{"formula": "Ge2Sc2Te5", "sg": "P-3m1, trigonal", "case": "Sn replacing Sc (SnSc), 1 in 8", "xc": "rVV10", "a-axis length [Å]": 4.248, "cell length c [Å]": 17.27, "average distance from the dopant site to its 6 nearest neighbors [Å]": 3.157, "relative change in volume per atom [%]": 0.838}
{"formula": "Nb2CO", "sg": "P-62m, hexagonal", "case": "Hf replacing Nb (HfNb) (next to 3 C and 3 O), 5.56% Hf", "xc": "LDA", "a-axis length [Å]": 5.226, "cell length c [Å]": 5.826, "average distance from the dopant site to its 6 nearest neighbors [Å]": 2.192, "relative change in volume per atom [%]": 0.436}
{"formula": "SnSi2CGe2", "sg": "P3m1, trigonal", "case": "N replacing C (NC), 1 in 4", "xc": "r2SCAN", "a-axis length [Å]": 3.818, "cell length c [Å]": 9.286, "mean nearest-neighbor distance dNN of the dopant site [Å]": 1.814, "relative change in volume per atom [%]": 0.407}
{"formula": "In2Ga2AlP5", "sg": "Cm", "case": "Sn substituting for In (site 1 of 2), 1 in 6", "xc": "r2SCAN", "a-axis length [Å]": 13.12, "lattice constant b [Å]": 3.981, "cell length c [Å]": 9.850, "average distance from the dopant site to its 4 nearest neighbors [Å]": 2.577, "relative change in volume per atom [%]": 0.522}
{"formula": "NbWSe2Te2", "sg": "P-6m2", "case": "Sb substituting for W, 1 in 4", "xc": "PBE+D3(BJ)", "a-axis length [Å]": 3.495, "cell length c [Å]": 13.04, "average distance from the dopant site to its 6 nearest neighbors [Å]": 2.954, "relative change in volume per atom [%]": 2.940}
{"formula": "TaNbS2Se2", "sg": "P-6m2, hexagonal", "case": "Sb replacing Nb (SbNb), 1 in 4", "xc": "PBE+D3(BJ)", "a-axis length [Å]": 3.416, "cell length c [Å]": 12.27, "average distance from the dopant site to its 6 nearest neighbors [Å]": 2.642, "relative change in volume per atom [%]": 3.268}
{"formula": "alpha-MnS", "sg": "Fm-3m", "case": "Se substituting for S, 1 in 16", "xc": "PBE", "remark": "not the ground state", "a-axis length [Å]": 5.121, "average distance from the dopant site to its 6 nearest neighbors [Å]": 2.630, "relative change in volume per atom [%]": 0.963}
{"formula": "Pb4Al2TaNbO12", "sg": "I4/mmm, tetragonal", "xc": "PBE", "a-axis length [Å]": 5.636, "cell length c [Å]": 15.80}
{"formula": "α-LaC2", "case": "N replacing C (NC), 1 in 16", "xc": "r2SCAN", "a-axis length [Å]": 3.939, "cell length c [Å]": 6.542, "mean nearest-neighbor distance dNN of the dopant site [Å]": 1.275, "relative change in volume per atom [%]": -0.926}
{"formula": "Cu2InAlO4", "sg": "P-3m1", "xc": "PBEsol", "a-axis length [Å]": 3.060, "cell length c [Å]": 11.52, "ρ [g cm⁻³]": 5.918, "mean distance to the closest neighbouring atom [Å]": 1.891, "shortest interatomic distance d_min [Å]": 1.833}
{"formula": "In8O11N", "sg": "P1, triclinic", "case": "middle pair", "xc": "r2SCAN", "a-axis length [Å]": 7.888, "lattice constant b [Å]": 7.920, "cell length c [Å]": 7.985, "shortest N–N distance [Å]": 3.461}
{"formula": "HfSn3O8", "sg": "C222", "case": "N substituting for O (site 3 of 3), 12.5% N", "xc": "r2SCAN", "a-axis length [Å]": 5.687, "lattice constant b [Å]": 10.38, "cell length c [Å]": 5.685, "average distance from the dopant site to its 3 nearest neighbors [Å]": 2.126, "relative change in volume per atom [%]": 1.733}
{"formula": "yttrium scandium indium nitride (YSc2InN4)", "sg": "P2/m, monoclinic", "xc": "PBEsol", "a-axis length [Å]": 5.623, "lattice constant b [Å]": 3.275, "cell length c [Å]": 5.692}
{"formula": "CdMg4SeTe4", "sg": "R-3m, rhombohedral", "case": "Bi replacing Te (BiTe) (next to 3 Cd and 3 Mg), 1 in 12", "xc": "r2SCAN", "a-axis length [Å]": 4.145, "cell length c [Å]": 51.76, "average distance from the dopant site to its 6 nearest neighbors [Å]": 3.041, "relative change in volume per atom [%]": 0.479}
{"formula": "greenockite (CdS)", "case": "Mn replacing Cd (MnCd), 12.5% Mn", "xc": "LDA", "a-axis length [Å]": 4.052, "cell length c [Å]": 6.610, "average distance from the dopant site to its 4 nearest neighbors [Å]": 2.355, "relative change in volume per atom [%]": -2.508}
{"formula": "IrAgSi2", "sg": "Pmn21", "xc": "PBEsol", "a-axis length [Å]": 3.568, "lattice constant b [Å]": 5.584, "cell length c [Å]": 6.068, "ρ [g cm⁻³]": 9.786, "mean distance to the closest neighbouring atom [Å]": 2.408, "shortest interatomic distance d_min [Å]": 2.403}
{"formula": "Be3Te2S", "sg": "Cc, monoclinic", "case": "B replacing Be (BBe) (site 3 of 3), 1 in 18", "xc": "r2SCAN", "a-axis length [Å]": 6.594, "lattice constant b [Å]": 11.43, "cell length c [Å]": 6.562, "mean nearest-neighbor distance dNN of the dopant site [Å]": 2.017, "relative change in volume per atom [%]": -1.188}
{"formula": "Rb2Hf2O5", "sg": "P4/mmm", "case": "Sr substituting for Rb (20-fold site), 1 in 8", "xc": "PBE", "a-axis length [Å]": 4.084, "cell length c [Å]": 9.023, "average distance from the dopant site to its 20 nearest neighbors [Å]": 3.181, "relative change in volume per atom [%]": -0.331}
{"formula": "Zr2CN", "sg": "P-6m2", "case": "P substituting for N, 1 in 8", "xc": "PBEsol", "a-axis length [Å]": 3.251, "cell length c [Å]": 11.06, "average distance from the dopant site to its 8 nearest neighbors [Å]": 2.551, "relative change in volume per atom [%]": 3.141}
{"formula": "ZrCo2 intermetallic", "sg": "Fd-3m, cubic", "case": "Al replacing Co (AlCo), 1 in 16", "xc": "PBEsol", "a-axis length [Å]": 6.830, "average distance from the dopant site to its 6 nearest neighbors [Å]": 2.430, "relative change in volume per atom [%]": 1.477}
{"formula": "α-Si3N4", "case": "vanadium replacing Si (site 1 of 2), 1 in 12", "xc": "PBE", "a-axis length [Å]": 7.859, "cell length c [Å]": 5.703, "average distance from the dopant site to its 4 nearest neighbors [Å]": 1.873, "relative change in volume per atom [%]": 1.852}
{"formula": "yttrium scandium silicide (Y2Sc2Si3)", "sg": "P-6m2, hexagonal", "case": "P replacing Si (PSi) (8-fold site), 1 in 12", "xc": "PBEsol", "a-axis length [Å]": 4.612, "cell length c [Å]": 9.435, "average distance from the dopant site to its 8 nearest neighbors [Å]": 2.898, "relative change in volume per atom [%]": 1.014}
{"formula": "PtNiGeSi", "sg": "Pmn2_1, orthorhombic", "xc": "PBEsol", "a-axis length [Å]": 3.508, "lattice constant b [Å]": 5.510, "cell length c [Å]": 5.830, "ρ [g cm⁻³]": 10.45, "mean distance to the closest neighbouring atom [Å]": 2.398, "shortest interatomic distance d_min [Å]": 2.370}
{"formula": "indium gallium arsenide (In2GaAs3)", "sg": "I-4m2, tetragonal", "xc": "PBEsol", "a-axis length [Å]": 4.197, "cell length c [Å]": 17.94}
{"formula": "Ta2O5", "sg": "Cmmm", "xc": "LDA", "a-axis length [Å]": 3.822, "lattice constant b [Å]": 12.95, "cell length c [Å]": 3.848}
{"formula": "karrooite (MgTi2O5)", "sg": "Cmcm", "experiment": "a = 3.745, b = 9.728, c = 9.99 Å (diffraction, on the paper's own axes), density 3.66 g/cm³", "xc": "PBEsol", "a-axis length [Å]": 3.728, "lattice constant b [Å]": 9.715, "cell length c [Å]": 9.991, "ρ [g cm⁻³]": 3.671, "mean distance to the closest neighbouring atom [Å]": 1.887, "shortest interatomic distance d_min [Å]": 1.806}
{"formula": "hafnium tungsten oxide (HfWO4)", "sg": "P-1, triclinic", "case": "Nb replacing W (NbW), 16.7% Nb", "xc": "PBE", "a-axis length [Å]": 5.034, "lattice constant b [Å]": 5.135, "cell length c [Å]": 5.358, "average distance from the dopant site to its 7 nearest neighbors [Å]": 2.115, "relative change in volume per atom [%]": 0.335}
{"formula": "tantalum niobium carbide (TaNb3C4)", "sg": "Pm-3m, cubic", "xc": "PBE", "a-axis length [Å]": 4.481}
{"formula": "GeSi2N4", "sg": "R3m, rhombohedral", "case": "O replacing N (ON) (site 4 of 4), 1 in 16", "xc": "PBE", "a-axis length [Å]": 5.617, "cell length c [Å]": 14.09, "average distance from the dopant site to its 4 nearest neighbors [Å]": 1.969, "relative change in volume per atom [%]": 1.659}
{"formula": "cadmium zinc telluride (Cd3ZnTe4)", "sg": "P-43m, cubic", "case": "As replacing Te (AsTe), 1 in 16", "xc": "PBE", "a-axis length [Å]": 6.453, "average distance from the dopant site to its 4 nearest neighbors [Å]": 2.574, "relative change in volume per atom [%]": -1.544}
{"formula": "GeSiO4", "sg": "I-4", "xc": "PBEsol", "a-axis length [Å]": 4.991, "cell length c [Å]": 7.450}
{"formula": "lanthanum rhodium boride (LaRh3B2)", "sg": "P6/mmm, hexagonal", "experiment": "a = 5.48, c = 3.137 Å (CeCo3B2 type)", "xc": "r2SCAN", "a-axis length [Å]": 5.490, "cell length c [Å]": 3.141}